DFT results

compound  symmetry  system  functional  remark  work function [eV]  measured
(001)-oriented monoclinic CoNiAl2 surface  P2_1  13.7 Å thick film  PBEsol  -  4.53  -
HfSeTe  -  P substituting for Se in a sheet, with 25% phosphorus and +2.4% equibiaxial strain in the sheet plane  PW91  -  5.64  -
PdTa2S3Te3  -  nanosheet  PBE  doubtful  5.02  -
(0001)-oriented α-Sc surface  -  10.3 Å thick film  PBE  -  3.46  Sc (hcp, P63/mmc): work function = 3.5 eV
FeCoB2  Pmc21  (010) surface, 11.7 Å film  PBEsol  -  4.77  -
HfVSe4  P21/c  (001) surface, 11.9 Å film  HSE06  doubtful: this k-mesh is coarse for a metal  5.48  -
(100)-oriented tetragonal WGeSi surface  P4/nmm  6.5 Å thick film  PBE  -  4.80  -
Pt2GeSi  Pmn21  (100) surface, 9.1 Å film  AM05  -  4.81  -
NaHg  -  (001) film, about 8 Å thick, with Au for the outermost Hg  PBE  -  3.14  -
(10-10)-oriented trigonal NiAuSn2 surface  P-3m1  10.9 Å thick film  PBE  -  4.32  -
(11-20)-oriented hexagonal ordered NiSb0.5As0.5 surface  P-6m2  9.4 Å thick film  r²SCAN  -  4.81  -
(001)-oriented orthorhombic IrSi surface  -  9.4 Å thick film  PBE  -  4.80  IrSi (Pnma): work function = 5.08 eV (photoemission in UHV)